ordered ScSe<sub>0.5</sub>S<sub>0.5</sub> (space group P6<sub>3</sub>/mmc, #194) was studied in r²SCAN, where its average volume per atom equals 18.9 A^3/atom. Within vdW-DF, B3 MgSe (+3% biaxial strain in the (001) plane, other dimensions held) is found to have a computed smallest direct gap of 2.375 eV. Experiment gives unstrained MgSe (zinc blende, F-43m) a band gap of 4.05 eV (300 K). Within MS-PBEl, Ir4Pt (space group I4/m) is found to have an average volume per atom of 14.1 A^3/atom. AgZnVSO<sub>3</sub> (space group P1, #1) was studied in PBEsol+U, where its average volume per atom equals 16.2 A^3/atom. Within rSCAN, ZnZrIrNi (space group F-43m, #216) (on the lattice of MgZrIrNi) is found to have a DOS within ~0.2 eV of E<sub>F</sub> of 0.622 states/eV per atom and an average Fermi velocity of 4.267 10⁵ m/s. Si<sub>6</sub>GeCSn<sub>4</sub> (space group C2, #5) (+1.2% biaxial strain in the (001) plane) was studied in HSE06, where its strain energy equals 2.697 meV per atom and its mean biaxial stress (tension positive) equals 1.604 GPa. Within HSE06, In<sub>3</sub>YSb<sub>2</sub>Se<sub>6</sub> (space group Cm, #8) is found to have a theoretical density of 5.382 g/cm3, a mean nearest-neighbour (NN) spacing of 2.848 Å, a lattice parameter a of 7.105 Å, a b of 12.31 Å, a lattice parameter c of 8.457 Å and an angle β between the conventional lattice vectors a and c of 106.3 degrees. Mg<sub>2</sub>In<sub>2</sub>O<sub>5</sub> (space group R3m, #160) (+1.5% uniaxial strain along [0001]) was studied in HSE06, where its computed band gap E<sub>g</sub> equals 2.91 eV. TaNb<sub>6</sub>Pd (space group Pm-3, #200) was studied in HSE06, where its formation energy equals -0.09 eV atom⁻¹. Within rVV10, MgOBr (space group C2/m, #12) is found to have a formation energy of -1.72 eV atom⁻¹. Within rVV10, Mo<sub>2</sub>TiS<sub>5</sub>Se (space group Cm, #8) is found to have a DOS within ~0.2 eV of E<sub>F</sub> of 0.319 states/eV per atom, an arithmetic mean of the Voigt and Reuss shear moduli of 28.10 GPa, a modulus of elasticity (Hill average) of 70.34 GPa and a Poisson's ratio (Hill) of 0.252. Within r2SCAN+rVV10, LaNiCuGa (space group R3m, #160) is found to have a DOS within ~0.2 eV of E<sub>F</sub> of 0.673 states/eV per atom and an average Fermi velocity of 4.022 10⁵ m/s. Nb<sub>2</sub>RhNiCu<sub>2</sub>Al<sub>2</sub> (space group P-4m2, #115) was studied in r²SCAN, where its formation energy equals -0.39 eV atom⁻¹. Within r²SCAN, K<sub>2</sub>CaZn<sub>2</sub>Te<sub>4</sub> (space group C2/m, #12) (on the lattice of K2CaCd2Te4) is found to have a lowest optical-branch frequency at the BZ center (negative for an imaginary mode) of 44.06 1/cm, an average electronic part of the relative permittivity of 5.256 and a zero-frequency electronic refractive index (directional average) of 2.292. HfRhNiCu (space group Pmmm, #47) (+1.6% biaxial strain in the (001) plane) was studied in LDA, where its average volume per atom equals 13.4 A^3/atom. Within r²SCAN, CaCdO<sub>2</sub> (space group R-3m, #166) is found to have a static dielectric constant of 15.3. Within r2SCAN+D3(BJ)-ATM, Rb<sub>2</sub>PdOSe (space group Imm2, #44) is found to have an effective mass of electrons of 0.99 m₀. TiCu<sub>3</sub> (space group Pm-3m, #221) was studied in PBEsol+DMFT, where its largest screened d-shell local moment in the paramagnetic phase equals 0.772 μ_B, its max. instantaneous d moment equals 1.785 μ_B and its quasiparticle mass renormalisation equals 1.441. TaCu2 (space group P63/mmc) was studied in LDA, where its DOS within ~0.2 eV of E<sub>F</sub> equals 0.721 states/eV per atom. La<sub>4</sub>Ti<sub>3</sub>O<sub>12</sub> (space group R-3, #148) was studied in HSE06, where its computed band gap E<sub>g</sub> equals 4.57 eV. Experiment gives it a band gap of 3.9 eV (powder, diffuse reflectance). Within AK13, Ba2MgV2O8 (space group R-3m) (remark: doubtful) is found to have a reciprocal of the direction-averaged inverse hole effective mass of 2.406 m₀. RbNaCdTe<sub>2</sub> (space group I-4m2, #119) was studied in PBEsol, where its elastic stiffness coefficient c<sub>13</sub> equals 9.99 GPa, its elastic stiffness coefficient c<sub>33</sub> equals 30.07 GPa, its elastic stiffness coefficient c<sub>44</sub> equals 4.87 GPa, its Poisson's ratio (Hill) equals 0.303, its longitudinal sound velocity v<sub>l</sub> (polycrystalline) equals 2.511 km/s and its v<sub>t</sub> (polycrystal) equals 1.334 km/s. LuCuGe (space group P6<sub>3</sub>/mmc, #194) (on the lattice of LuCuSi) was studied in r²SCAN (remark: without LO-TO splitting), where its highest-frequency Γ mode without LO–TO splitting equals 279 1/cm. Nb<sub>3</sub>MoRu<sub>2</sub> (space group Cmmm, #65) (+1.5% biaxial strain in the (001) plane) was studied in PET-MAD-S 1.6 (machine-learned potential) (remark: without LO-TO splitting), where its highest-frequency Γ mode without LO–TO splitting equals 220 1/cm.